Computed values

When ordered W₀.₅Mo₀.₅O₃ in Pmm2 is calculated with DFT (LDA), the average volume per atom is 13.5 Å^3/atom.
We ran DFT-PBEsol on Fe₃Ni₂ in Fmmm (-0.5% (001) biaxial strain) and found that its average volume per atom is 10.8 Å^3/atom.
Measurements on unstrained Ni3Pb2S2 (R-3m) find a volume of 17.51 Å³/atom (diffraction). When Ni₃Pb₂S₂ in R3̄m (+3% (0001) biaxial strain) is calculated with SevenNet-l3i5 (machine-learned potential), the average volume per atom is 18.7 Å^3/atom.
When AlB₂As₃ in P6̄m2 (at 4 GPa) is calculated with DFT (LDA), the average volume per atom is 16.0 Å^3/atom.
We ran SevenNet-0 (machine-learned potential) on Pt₂PdNiSi₄ in Pm and found that its average volume per atom is 14.5 Å^3/atom.
We ran DFT (LDA) on BaHfFe₂Si₂ in P4mm (+1.6% (100) biaxial strain) and found that its average volume per atom is 19.5 Å^3/atom.
When LaAs (Fm-3m) is measured, the volume is 28.72 Å³/atom (diffraction). We ran RPBE on rock salt LaAs in Fm3̄m and found that its average volume per atom is 30.5 Å^3/atom.
We ran DFT-PBEsol on Ta₂NbCo₉ in P4/mmm (at 15 GPa) and found that its average volume per atom is 11.1 Å^3/atom.
We ran DFT-PBE on BaLa3Sb3S in P-6m2 (at 6 GPa) and found that its average volume per atom is 35.5 Å^3/atom.
When ZnSn₅O₆ in Pm (at 2.5 GPa) is calculated with PBE+D3(BJ), the average volume per atom is 15.5 Å^3/atom.
When ZrSiC₂ in P6₃mc is calculated with DFT-PBE, the average volume per atom is 13.5 Å^3/atom.
When ordered CsHf₀.₅Ti₀.₅Br₃ in P3̄m1 is calculated with DFT-PBEsol, the average volume per atom is 30.7 Å^3/atom.
Experiment gives unstrained PbTiO3 (I4/m) a volume of 14.65 Å³/atom (293 K, diffraction). When pre-perovskite PbTiO₃ (+1.2% (001) biaxial strain) is calculated with SevenNet-l3i5 (machine-learned potential), the average volume per atom is 15.6 Å^3/atom.
We ran PET-OMat-S (machine-learned potential) on Zn₇Cu₃ in C2 and found that its average volume per atom is 13.6 Å^3/atom.
We ran DFT-PBE on Lu₅Co₁₉B₂C₄ in P6/mmm and found that its average volume per atom is 11.5 Å^3/atom.
We ran DFT-PBE on Ta₆CN₅ in P2/m and found that its average volume per atom is 11.0 Å^3/atom.
When L12 Cu₃Pt is calculated with DFT-PBE, the average volume per atom is 13.0 Å^3/atom.
We ran DFT-r2SCAN on Ag₂PbGeTe₄ in Ama2 (-1.6% (001) biaxial strain) and found that its average volume per atom is 31.2 Å^3/atom.
When MnFeNi6 in Fm-3m (-1.5% biaxial strain in the (001) plane) is calculated with MACE-MPA-0 (machine-learned potential), the average volume per atom is 11.1 Å^3/atom.
When B2 RuSi is calculated with DFT-PBEsol, the average volume per atom is 12.3 Å^3/atom.
In the lab, unstrained AlCl3 (C2/m) shows a volume of 22.09 Å³/atom (diffraction). We ran PET-OMAD-S+D3(BJ) (machine-learned potential) on AlCl₃ in C2/m (+1% strain applied along the [010] axis) and found that its average volume per atom is 21.2 Å^3/atom.
We ran DFT (LDA) on ScYO₃ in R3̄c and found that its average volume per atom is 13.4 Å^3/atom.
We ran DFT-PBEsol on B₂PSb in R3m (at 8 GPa) and found that its average volume per atom is 13.9 Å^3/atom.
When CoNiCuAl₃ in Amm2 is calculated with DFT (LDA), the average volume per atom is 11.6 Å^3/atom.